Calculated properties

Within DFT-r2SCAN, Nb2SnSrO8 [No. 12] is found to have a volume of 16.3 Å3/atom.
Experiment gives VO (Fm-3m) a volume of 8.74 Å³/atom (diffraction). Within rev-vdW-DF2, VO [No. 166] is found to have a volume of 8.8 Å3/atom.
RhNaSe2 [No. 160] was studied in DFT-HSE06, where its volume equals 22.1 Å3/atom.
Within HISS, GaKGeSe4 [No. 82] is found to have a volume of 29.7 Å3/atom.
Al2BeSiAs4 [No. 121] was studied in PET-OMat-S (machine-learned potential), where its volume equals 21.5 Å3/atom.
Cu2ZnGeSe3Te [Cm] was studied in DFT-PBEsol, where its volume equals 22.6 Å3/atom.
RhB [No. 71] was studied in DFT-PBEsol, where its volume equals 10.5 Å3/atom.
Within PET-OMAD-S (machine-learned potential), Ta3Li2NaO6 [No. 8] is found to have a volume of 10.1 Å3/atom.
Within DFT (LDA), ZrTiNiSi3 [Amm2] is found to have a volume of 14.5 Å3/atom.
GaIr2Mg [No. 123] ((100)-plane biaxial strain: +1.5%) was studied in r²SCAN+rVV10, where its volume equals 14.2 Å3/atom.
InRbO2 [No. 166] (uniaxial [0001] strain of +3%) was studied in DFT-PBEsol, where its volume equals 15.6 Å3/atom.
Within DFT-PBEsol, Ti4N3 [No. 166] is found to have a volume of 10.5 Å3/atom.
K4SiGeAs4 [No. 23] was studied in r²SCAN50, where its volume equals 29.7 Å3/atom.
Ti2TaBi [P4/mmm] was studied in HSE12s, where its volume equals 18.5 Å3/atom.
Within DFT-HSE06, Cd2RbCsP2 [No. 99] is found to have a volume of 29.3 Å3/atom.
K2NaOI [P4/mmm] was studied in DFT-r2SCAN, where its volume equals 27.0 Å3/atom.
RhPdZnIn [Cmm2] was studied in r²SCAN+SOC, where its volume equals 15.2 Å3/atom.
When VRh (P4/mmm) is measured, the volume is 13.58 Å³/atom (diffraction). Within DFT-HSE06, VRh [Pm-3m] is found to have a volume of 14.1 Å3/atom.
InV3O6 [No. 146] was studied in SOGGA, where its volume equals 10.4 Å3/atom.
Within DFT-r2SCAN, RhPtNiAl3 [P3m1] is found to have a volume of 13.2 Å3/atom.
Within DFT-HSE06, ScYSrTe4 [No. 10] ((001)-plane biaxial strain: +2.4%) is found to have a volume of 37.0 Å3/atom.
Within DFT-r2SCAN, HgZnSeTe [No. 156] ((001)-plane biaxial strain: +1.5%) is found to have a volume of 29.5 Å3/atom.
Within DFT-HSE06, SnInAgTeSe3 [No. 1] is found to have a volume of 30.7 Å3/atom.
TiNiSi4 [C2/m] was studied in DFT-HSE06, where its volume equals 14.5 Å3/atom.